DFT results

## Ag2PdSn [P3m1], at 8 GPa
r2SCAN results
volume: 17.4 Å³/atom

## orthorhombic Ag2ClBr [#74]
GFN1-xTB (tight binding) results
volume: 23.5 Å³/atom

## orthorhombic Ca6SiGeO2 [#44]
SevenNet-l3i5 (machine-learned potential) results
volume: 21.3 Å³/atom

## orthorhombic TaNbAsP [#44], (001) biaxial strain, ε = -1%
PBE results
volume: 16.6 Å³/atom

## Ru, at 10 GPa
EAM (force field) results
volume: 13.4 Å³/atom
observed: Ru (P63/mmc) at ambient pressure: volume 13.55 Å³/atom (diffraction)

## hexagonal TaSiC2 [#186]
r2SCAN results
volume: 12.3 Å³/atom

## orthorhombic tin germanide (SnGe9) [#44]
GFN1-xTB (tight binding) results
volume: 25.0 Å³/atom

## monoclinic GeSi2N4 [#11], +0.5% strain applied along the [001] axis
GFN1-xTB (tight binding) results
volume: 11.9 Å³/atom

## rhombohedral lithium silver tantalum oxide (LiAgTa2O6) [#146]
MACE-MPA-0 (machine-learned potential) results
volume: 11.9 Å³/atom

## orthorhombic gallium aluminum arsenide (Ga3AlAs4) [#25]
GFN1-xTB (tight binding) results
volume: 23.4 Å³/atom

## Pt, (001) biaxial strain, ε = -1%
PBE results
volume: 15.5 Å³/atom
observed: unstrained Pt (Fm-3m): volume 15.09 Å³/atom (diffraction)

## ZrHfO4 [Cmmm]
AM05 results
volume: 12.7 Å³/atom

## tetragonal Ti-V-Mn-Fe compound TiVMnFe [#99]
PET-OMat-S (machine-learned potential) results
volume: 12.4 Å³/atom

## tetragonal Ga2PSb [#115]
PBEsol results
volume: 24.1 Å³/atom

## monoclinic WTiS2Se2 [#8]
GFN1-xTB (tight binding) results
volume: 17.6 Å³/atom

## tetragonal HfTi2N2O [#107], (001) biaxial strain, ε = -3%
LDA results
volume: 9.6 Å³/atom

## trigonal Zn2STe [#156]
LDA results
volume: 23.2 Å³/atom

## monoclinic GeSi2O6 [#5], +2% strain applied along the [001] axis
rigid-ion Morse (force field) results
volume: 14.0 Å³/atom

## rock-salt SnSe [#225]
LDA results
volume: 26.4 Å³/atom
observed: volume 27.27 Å³/atom (diffraction)

## monoclinic WGeSi [#8], +2% strain applied along the [010] axis
SevenNet-0 (machine-learned potential) results
volume: 14.7 Å³/atom

## orthorhombic tungsten tin sulfide (WSnS4) [#74], +1% strain applied along the [010] axis
r2SCAN results
volume: 23.0 Å³/atom

## hexagonal yttrium lutetium ruthenium carbide (YLuRu6C4) [#191]
SevenNet-l3i5 (machine-learned potential) results
volume: 12.5 Å³/atom

## tetragonal SiSn [#119]
PBEsol results
volume: 21.0 Å³/atom

## AgIn [P-6m2], +1% uniaxial strain along [11-20]
SevenNet-0 (machine-learned potential) results
volume: 21.6 Å³/atom

## NaBiZr2O6 [P4/mmm]
PBEsol results
volume: 13.8 Å³/atom

## RbSbF6 [R-3]
PBEsol results
volume: 16.5 Å³/atom

## L11 PtPd, (0001) biaxial strain, ε = -2%
PBEsol results
volume: 14.5 Å³/atom

## Al
PBEsol results
volume: 16.2 Å³/atom
observed: volume 16.60 Å³/atom (diffraction)

## SnSiO4 [Cmmm], +0.75% biaxial strain in the (001) plane
rigid-ion Morse (force field) results
volume: 10.2 Å³/atom

## BaSrTi2O6 [Fm-3m]
PBEsol results
volume: 12.3 Å³/atom

## orthorhombic Mn-Hg-Sn compound Mn2HgSn [#47]
PET-OMat-S (machine-learned potential) results
remark: not the ground state
volume: 18.0 Å³/atom

## monoclinic W-Mo compound W3Mo [#10]
PBE results
volume: 16.0 Å³/atom